DFT results

Task: estimate the HSE06 hybrid DFT result for rhombohedral Cs4TlPb2BiO6 (R3m).
Answer: formation energy -1.2 eV/atom

Task: estimate the r²SCAN+rVV10 result for rhombohedral SnPo (R3m).
Answer: formation energy -0.1 eV/atom

Task: estimate the r²SCAN+rVV10 result for orthorhombic ReAsS (Pmn21).
Answer: formation energy -0.3 eV/atom

Q: What does r2SCAN meta-GGA give for orthorhombic Mn2FeAl (Imm2)?
A: The formation energy is -0.2 eV/atom.

Task: estimate the r2SCAN meta-GGA result for tetragonal ZrTcGe (P4/nmm).
Answer: formation energy -0.6 eV/atom

Q: What does r2SCAN meta-GGA give for Hf2TlC (R-3m)?
A: The formation energy is -0.7 eV/atom.

Task: estimate the r2SCAN meta-GGA result for orthorhombic YNiO3 (Pbcm).
Answer: formation energy -2.4 eV/atom

Task: estimate the HSE06+D3 result for Cs6GaSb3 (P21/m).
Answer: formation energy -0.6 eV/atom

Q: What does PBE0 give for CsRbSiO3 (C2/m)?
A: The formation energy is -2.3 eV/atom.

Task: estimate the optB88-vdW result for orthorhombic ZrPo2Te3 (Cmcm).
Answer: formation energy -0.4 eV/atom

Q: What does r2SCAN meta-GGA give for tetragonal Li2MgSiTe4 (I-4)?
A: The formation energy is -0.8 eV/atom.

Q: What does r²SCAN+rVV10 give for monoclinic CdTe3 (C2/c)?
A: The formation energy is -0.2 eV/atom.

Task: estimate the r2SCAN meta-GGA result for orthorhombic Hf2TiPt3Zn3 (Pnma).
Answer: formation energy -0.8 eV/atom

In experiments on RhAl (Pm-3m), the formation enthalpy is -212.7 kJ/mol (powder, direct synthesis calorimetry).
Q: What does DFT (PBEsol) give for B2 RhAl?
A: The formation energy is -1.1 eV/atom.

Q: What does r²SCANh give for rhombohedral ordered GeTe0.5Se0.5 (R3m)?
A: The formation energy is -0.1 eV/atom.

Q: What does r2SCAN meta-GGA give for hexagonal MnNb3S6 (P6322)?
A: The formation energy is -1.3 eV/atom.